Rh / DFT (LDA) / volume: 13 Å³ per atom [observed: volume 13.75 Å³/atom (diffraction)]